| formula | symmetry | experiment | theory | result |
|---|---|---|---|---|
| Sr2PdTeO6 | C2/m | - | DFT (r2SCAN) | formation energy -1.97 eV per atom |
| NaBiWO4(SeO4) | I-4 | - | DFT (r2SCAN) | elastic constant (C11) 130 GPa; elastic constant (C12) 62.3 GPa; elastic constant (C13) 54.8 GPa; elastic constant (C33) 129 GPa; elastic constant (C44) 29.8 GPa; elastic constant (C66) 39.5 GPa |
| CeBiBr6 | C2/m | - | hybrid DFT (HSE06) | theoretical band gap 3.87 eV |
| Cd4MnTe5 | I-4, tetragonal | Cd4MnTe5 (alloy, F-43m): band gap 1.72 eV (UV-visible-NIR absorption edge) | r²SCAN+rVV10 | theoretical band gap 1.50 eV |